GGA-PBEsol run on HgAg₂GeSe₄ (space group I4̄2m) finished: bulk modulus = 56 GPa
r²SCAN run on WSc₃O (space group Pm3̄m) finished: density = 6.730 g/cm³, mean distance to the nearest neighbour = 2.358 Å, lattice constant a = 4.355 Å, mean distance from the W site to its 12 nearest neighbours = 3.079 Å
HSE06 run on herzenbergite (SnS), +1% biaxial strain in the (100) plane (remark: doubtful: the result may owe much to the strain of another method's geometry) finished: calculated smallest direct gap = 1.736 eV; vs experimental value: unstrained SnS (orthorhombic puckered-layer (Pmcn), Pnma): smallest direct gap 1.28 eV (300 K, polarized reflection/transmission)
vdW-DF-cx run on A15 Mo3Ge (space group Pm-3n) finished: density of states within about 0.4 eV of the Fermi level = 0.483 states/eV per atom
r²SCAN run on Cu₂MgSiTe₄ (space group I4̄2m) finished: volume = 27.8 Å³ per atom
GGA-PBEsol run on BiSn₄Mg₂As₃ (space group Cm) finished: density = 6.264 g/cm³, mean distance to the nearest neighbour = 2.810 Å, lattice constant a = 16.40 Å, lattice constant b = 4.500 Å, lattice constant c = 6.880 Å, β of the conventional cell = 90.99 °
SevenNet-0 (machine-learned potential) run on Zr2N2Se (space group P63/mmc), at 4 GPa (remark: without LO-TO splitting) finished: highest zone-center phonon = 509 cm⁻¹
GGA-PBEsol run on Pd₂TiLa (space group P4/mmm), on the lattice of LaScPd2 (remark: doubtful) finished: mean Fermi velocity = 3.089 10⁵ m/s